Formula & Symmetry & Functional & Electronic permittivity & Ionic permittivity & Refractive index & Birefringence & Reflectance below the gap & Electronic polarisability [Å³ per formula unit] & measured \\
\hline
monoclinic Y2Ti2O7 (yttrium dititanate) & C2/m, #12 & r2SCAN & 3.87 & 10.7 & 1.97 & 0.073 & 0.106 & 18.9 & Y2Ti2O7 (Fd-3m): refractive index 2.34 (quoted bulk value) \\